1. rock-salt strontium telluride: derived from diffusion Monte Carlo on cohesion (with LDA's fixed nodes) and from the RPA on formation and cohesion (on r2SCAN's orbitals) shortfall of the RPA's cohesive energy 0.21 eV per atom
2. Na7O2Cl3 (space group I4/mmm): DFT-r2SCAN net moment 0.00 μB/atom
3. Ba2AgAu2 (space group C2/m): DFT-HSE06 calculated band gap 0.00 eV
4. Sr3OTe2 (space group C2/c): diffusion Monte Carlo on cohesion (with LDA's fixed nodes, against r2SCAN) correction by diffusion Monte Carlo to the cohesive energy -0.02 eV per atom
5. BaTiN2 (space group P4/nmm): AFQMC on cohesion (with the RPA's size correction) cohesive energy by AFQMC 5.437 eV per atom, share of the cohesive energy that comes from correlation 54 %
6. LaNbSi (space group P4/nmm): DFT-r2SCAN bulk modulus 63 GPa
7. beta-manganese pyrovanadate (space group C2/m): DFT-HSE06 energy of formation -2.34 eV/atom
8. Cu4MnSe4 (space group R-3m): DFT-r2SCAN shear modulus 10 GPa, Young's modulus 27 GPa
9. Tm2Sn2O7 (space group Fd-3m): DFT-r2SCAN bulk modulus 194 GPa
10. Hf3TlC2 (space group P6_3/mmc): DFT-r2SCAN volume 16.0 Å³/atom
11. Hg2CdZnS4 (space group I-42m): r2SCAN+rVV10 bulk modulus 67 GPa
12. Hf2Zn (space group I4/mmm): ab initio molecular dynamics (r2SCAN, at a learned potential's melting point) volume of the crystal at the calculated melting point, by ab initio dynamics 20.36 Å³ per atom
13. CoO2 (space group C2/m): a test of r2SCAN+U's magnetic order (no splitting calculated) (remark: not an altermagnet) mean altermagnetic splitting in HSE06 0.000 eV
14. lead fluorosilicate (space group R-3m): DFT-r2SCAN calculated band gap 6.69 eV
15. half-Heusler TiNiSn (space group F-43m): DFT-r2SCAN bulk modulus 137 GPa; vs lab value: bulk modulus 124.9 GPa
16. Ti2CuIn (space group I4/mmm), element: Ti: DFT-r2SCAN mean screening shift of Ti 2p3/2 -0.11 eV